DFT results

crystal  space group  case  theory  computed band gap [eV]  measured
Ruddlesden-Popper Sr2TiO4  I4/mmm  +0.5% biaxial strain in the (110) plane  DSH  4.68  unstrained Sr2TiO4 (I4/mmm): band gap 3.52 eV (powder, 295 K, diffuse reflectance)